HfV (P-6m2), at p = 10 GPa by AM05 -> net magnetic moment μ 0.47 Bohr magnetons per atom
La2Mn2In (P4/mbm) by PBE -> net magnetic moment μ 1.12 Bohr magnetons per atom
Co3Cu3Cd2N2 (P-4m2), +2.4% equibiaxial strain in (001), other strain components zero by r2SCAN -> net magnetic moment μ 0.32 Bohr magnetons per atom
Fe2CoNi (P4/mmm) by rVV10 -> net magnetic moment μ 1.92 Bohr magnetons per atom
ilmenite-type NiMnO3 by LDA -> net magnetic moment μ 0.20 Bohr magnetons per atom [experiment: saturation moment per atom 0.152 μB (0 K)]
TiVFe2 (P4/mmm), biaxially strained by +1% in the (001) plane by PBEsol -> net magnetic moment μ 0.17 Bohr magnetons per atom
Hf2WVO8 (Cmmm) by LDA -> net magnetic moment μ 0.21 Bohr magnetons per atom
La2FeIn6Sn2 (P4/mmm) by PBE -> net magnetic moment μ 0.00 Bohr magnetons per atom
SrMn2As2 (P-3m1), +1.6% equibiaxial strain in (0001), other strain components zero by BLYP -> net magnetic moment μ 0.00 Bohr magnetons per atom
cubic perovskite LaFeO3 by PBEsol -> net magnetic moment μ 0.65 Bohr magnetons per atom [experiment: LaFeO3 (orthorhombic perovskite, Pnma): saturation moment per atom 0.0088 μB (single crystal, in a saturating field, weak ferromagnetic moment of canted antiferromagnet, bulk)]
HfCo3 (R-3m) by r²SCAN+rVV10 -> net magnetic moment μ 0.72 Bohr magnetons per atom [experiment: HfCo3 (C15, Fd-3m): saturation moment per atom 0.09 μB]
NaBaFeF6 (P-31c) by r2SCAN -> net magnetic moment μ 0.56 Bohr magnetons per atom
SrPbNd4O8 (Amm2), +1.5% biaxial strain in the (010) plane by PBE -> net magnetic moment μ 0.86 Bohr magnetons per atom
MnO (R-3m), ε_[11-20] = -1%, uniaxial by SCAN -> net magnetic moment μ 0.00 Bohr magnetons per atom
Mn3PtPdNi (Pmm2) by PBEsol (remark: not the ground state) -> net magnetic moment μ 2.20 Bohr magnetons per atom
K6IrCrF12 (R-3m), at 8 GPa by r2SCAN -> net magnetic moment μ 0.15 Bohr magnetons per atom
MnPd (C2/m), at p = 3 GPa by PBEsol -> net magnetic moment μ 0.00 Bohr magnetons per atom
ordered ReS1.5Te0.5 (P3m1) by LDA -> net magnetic moment μ 0.04 Bohr magnetons per atom
Nb2WVO8 (Cmm2) by r2SCAN -> net magnetic moment μ 0.24 Bohr magnetons per atom
VFeP2S6 (C2) by r²SCAN+rVV10 -> net magnetic moment μ 0.10 Bohr magnetons per atom
TaCo2 (Fd-3m), biaxially strained by -1% in the (111) plane by r2SCAN -> net magnetic moment μ 0.98 Bohr magnetons per atom
L12-ordered Fe3Pd, pressure: 3 GPa, input structure: P4/mmm by LAK -> net magnetic moment μ 2.27 Bohr magnetons per atom
Fe3Se4 (C2/m), spins alternating (010) planes by PBEsol -> net magnetic moment μ 0.00 Bohr magnetons per atom [experiment: Fe3Se4 (C2/m): saturation moment per atom 0.09857 μB (experimental value quoted from Adachi 1961)]
Fe3C (Pnma), -1.6% biaxial strain in the (001) plane by revPBE -> net magnetic moment μ 1.36 Bohr magnetons per atom [experiment: unstrained Fe3C (cementite, Pnma): saturation moment per atom 1.2 μB (291 K, average per Fe atom at 18 C)]